DFT results

At the r2SCAN+SOC level, Ag<sub>8</sub>SbAsP in C2, No. 5 shows a D(E) averaged from about 0.4 eV below to about 0.4 eV above E<sub>F</sub> of 0.219 states/eV per atom. At the GW (G0W0 from r2SCAN) level, neutral Vac<sub>O</sub> (site 2 of 7) in MgZn<sub>6</sub>O<sub>7</sub> in Cm, No. 8 (28-atom supercell) shows a calculated widest DOS gap near the Fermi level E<sub>F</sub> of 2.906 eV and a calculated E<sub>gap</sub> (HOMO-LUMO) of 2.906 eV. According to AM05, Co<sub>2</sub>Ni<sub>3</sub>Al<sub>2</sub> in C2/m, No. 12 (remark: doubtful: it includes the strain energy of another functional's geometry) has an E<sub>f</sub> of -0.33 eV per atom. According to r2SCAN, neutral Vac<sub>Nb</sub> in HfTaNb in P3m1, No. 156 (27-atom supercell) has a D(E) averaged from about 0.4 eV below to about 0.4 eV above E<sub>F</sub> of 1.165 states/eV per atom. According to PET-MAD-S 1.6+D3(BJ) (machine-learned potential), AuCuF<sub>6</sub> in R-3, No. 148 has a C<sub>44</sub> of 30.09 GPa, a VRH Poisson's ratio of 0.198, a polycrystalline P-wave velocity of 2.969 km s⁻¹, a transverse wave speed c<sub>T</sub> in a polycrystalline solid of 1.822 km s⁻¹ and a Θ<sub>D</sub> (elastic) of 253.9 K. At the PBEsol level, Ta<sub>3</sub>V<sub>2</sub>C<sub>5</sub> in I4/mmm, No. 139 shows a lowest zone-centre optic mode frequency (negative when imaginary) of 92.81 cm⁻¹. At the PBEsol level, Sc<sub>5</sub>In<sub>2</sub>Al in I4/mmm, No. 139 shows a D(E) averaged from about 0.4 eV below to about 0.4 eV above E<sub>F</sub> of 1.186 states/eV per atom. According to PBEsol, K<sub>2</sub>NaI<sub>3</sub> in Immm, No. 71 has a mean atomic volume of 39.4 Å³ per atom. According to HSE06, MgBeCd<sub>4</sub>Zn<sub>2</sub>Te<sub>8</sub> in Cm, No. 8 has a mass per unit volume of 5.341 g cm⁻³, a mean nearest-neighbour (NN) spacing of 2.674 Å, a lattice parameter along the a axis of 30.42 Å, a unit-cell parameter b of 4.451 Å, a c lattice constant of 7.761 Å and a conventional unit cell angle β of 104.7 degrees. At the vdW-DF-cx level, InGeTe<sub>3</sub> in P-31m, No. 162 (remark: doubtful: the gap is so narrow that the bands may be inverted) shows a conduction-band effective mass of 0.34 m0. At the LDA level, Mg<sub>3</sub>LuSc<sub>2</sub>N<sub>3</sub>O<sub>3</sub> in C2/m, No. 12 shows a conduction-band effective mass of 0.15 m0. According to HSE06, Zr<sub>La</sub> in MgLaCu<sub>2</sub>Al in I-4m2, No. 119 (on 1 of 5 sublattice sites) has a D(E) averaged from about 0.4 eV below to about 0.4 eV above E<sub>F</sub> of 0.570 states/eV per atom. At the LDA level, Bi substituting for Hf (site 2 of 2) in Ba4Hf3S10 in I4/mmm (1 in 6) (remark: doubtful) shows a total magnetization of the cell of 0.484 μ_B and a maximum local spin moment of 0.040 μ_B. According to PBEsol, the Sr<sub>3</sub>NBi(11-20) surface in P6<sub>3</sub>/mmc, No. 194 (7.2 Å thick) has a γ<sub>surf</sub> of 0.67 J m-2. According to LDA, Sn<sub>V</sub> in VTe<sub>2</sub> (vanadium ditelluride) in P-3m1, No. 164 (on 1 of 9 sublattice sites) has a D(E) averaged from about 0.4 eV below to about 0.4 eV above E<sub>F</sub> of 0.855 states/eV per atom, a spin polarization ratio near the Fermi energy of 40.88 %, a total magnetization of the cell of 9.695 μ_B and a maximum local spin moment of 1.284 μ_B. At the r2SCAN level, In<sub>Hg</sub> in AgHg<sub>2</sub>AlSe<sub>4</sub> in I-42m, No. 121 (on 1 of 8 sublattice sites) shows a lattice parameter along the a axis of 6.119 Å, a c lattice constant of 11.65 Å, an average nearest-neighbor distance at the 4-coordinate dopant site of 2.647 Å and a volume change per atom of 0.966 %. According to PBEsol, Ta<sub>Ti</sub> (site 1 of 2) in Ti (titanium) in C2/m, No. 12 (on 1 of 36 sublattice sites) has a D(E) averaged from about 0.4 eV below to about 0.4 eV above E<sub>F</sub> of 1.427 states/eV per atom. According to MS-PBEl, Se substituting for S in Ba2Ca2SbBiS in I4mm (1 in 5) has a calculated widest DOS gap near the Fermi level E<sub>F</sub> of 0.732 eV and a calculated E<sub>gap</sub> (HOMO-LUMO) of 0.732 eV. At the BEEF-vdW level, Fe<sub>Ni</sub> in NiCr<sub>2</sub>O<sub>4</sub> (nickel chromite) in I4<sub>1</sub>/amd, No. 141 (on 1 of 4 sublattice sites) shows a D(E) averaged from about 0.4 eV below to about 0.4 eV above E<sub>F</sub> of 0.798 states/eV per atom, a spin polarization ratio near the Fermi energy of 4.73 %, a total magnetization of the cell of 28.71 μ_B and a maximum local spin moment of 3.678 μ_B. According to HSE06, the (100) surface of BaCuGa3 in I4mm (4.4 Å film) has a work function Φ of 3.25 eV. At the HSE06 level, the HfPdAgIn(110) surface in F-43m, No. 216 (11.6 Å thick) shows a work function Φ of 4.28 eV. According to rVV10, TiGeTe<sub>4</sub> in Cmc2<sub>1</sub>, No. 36 has a mean atomic volume of 29.3 Å³ per atom. At the r2SCAN level, Fe<sub>3</sub>Ga in Cmcm, No. 63 shows a D(E) averaged from about 0.4 eV below to about 0.4 eV above E<sub>F</sub> of 0.579 states/eV per atom, a spin polarization ratio near the Fermi energy of -41.74 % and a maximum local spin moment of 2.511 μ_B. Experiment gives Fe3Ga (Fm-3m) an ordered moment of 1.7 μB (for Fe). According to PBEsol, Au2Si2Tb in I4/mmm, no. 139 has a D(E) averaged from about 0.2 eV below to about 0.2 eV above E<sub>F</sub> of 1.531 states/eV per atom, a spin polarization ratio near the Fermi energy of -83.64 % and a maximum local spin moment of 5.794 μ_B. When Au2Si2Tb (I4/mmm) is measured, the ordered moment is 8.7 μB (for Tb).